Calculated properties

[PET-OMat-S (machine-learned potential)] NaNCO [R3m]: volume = 15 Å³/atom; vs experimental value: volume 13.93 Å³/atom (diffraction)
[PBEsol] LiC [Immm], under an applied pressure of 2 GPa: volume = 11 Å³/atom; vs experimental value: LiC (Immm) at ambient pressure: volume 11.99 Å³/atom (diffraction)
[LDA] Heusler ScNi2Sn [Fm-3m]: volume = 14 Å³/atom; vs experimental value: volume 15.10 Å³/atom (diffraction)
[PBEsol+D3(BJ)] wurtzite ZnS [P63mc], +1% biaxial strain in the (0001) plane: volume = 19 Å³/atom; vs experimental value: unstrained ZnS (P63mc): volume 19.81 Å³/atom (diffraction)
[PBEsol] antifluorite potassium telluride, [001] axis strained uniaxially by +1%: volume = 44 Å³/atom; vs experimental value: unstrained K2Te (Fm-3m): volume 45.15 Å³/atom (diffraction)
[MACE-MPA-0 (machine-learned potential)] BaCu2Se2 [I4/mmm], under biaxial strain of -1% in the (001) plane: volume = 22 Å³/atom; vs experimental value: unstrained BaCu2Se2 (I4/mmm): volume 21.52 Å³/atom (diffraction)
[r2SCAN] W3Nb2 [I4/mmm]: volume = 17 Å³/atom
[LDA] tetragonal platinum(II) sulfide, [001] axis strained uniaxially by -1.5%: volume = 18 Å³/atom; vs experimental value: unstrained PtS (P42/mmc): volume 18.36 Å³/atom (diffraction)
[optB86b-vdW] RuMo [R-3m]: volume = 15 Å³/atom
[r2SCAN] In2AlP3 [I-4m2]: volume = 24 Å³/atom
[r2SCAN] AuInSn [P4/nmm]: volume = 24 Å³/atom
[r2SCAN] W2Al3 [I4/mmm]: volume = 15 Å³/atom
[PBEsol] C15 TaV2, under biaxial strain of +2% in the (001) plane: volume = 15 Å³/atom; vs experimental value: unstrained TaV2 (Fd-3m): volume 15.29 Å³/atom (diffraction)
[PET-OMAD-S (machine-learned potential)] ordered HgS0.5Te0.5 [P3m1]: volume = 30 Å³/atom
[PBEsol] SrZn2Sb2 [P-3m1], under biaxial strain of +1.5% in the (0001) plane: volume = 27 Å³/atom; vs experimental value: unstrained SrZn2Sb2 (P-3m1): volume 27.06 Å³/atom (diffraction)
[SCAN] hexagonal lithium peroxide: volume = 8 Å³/atom; vs experimental value: volume 8.37 Å³/atom (diffraction)